First-principles data

DFT (PBE) run on tetragonal HfZr2TiO8 (P-42m), (001) biaxial strain, ε = +0.75% finished: total energy per atom referenced to zero strain = 1.345 meV per atom, average of the two in-plane principal stresses (tension taken as positive) = 2.774 GPa
PBEsol+D3(BJ) run on cubic Na3OCl (Pm-3m), (111) biaxial strain, ε = +1% finished: average volume per atom = 17.4 Å³ per atom; vs experiment: unstrained Na3OCl (Pm-3m): volume 18.18 Å³/atom (diffraction)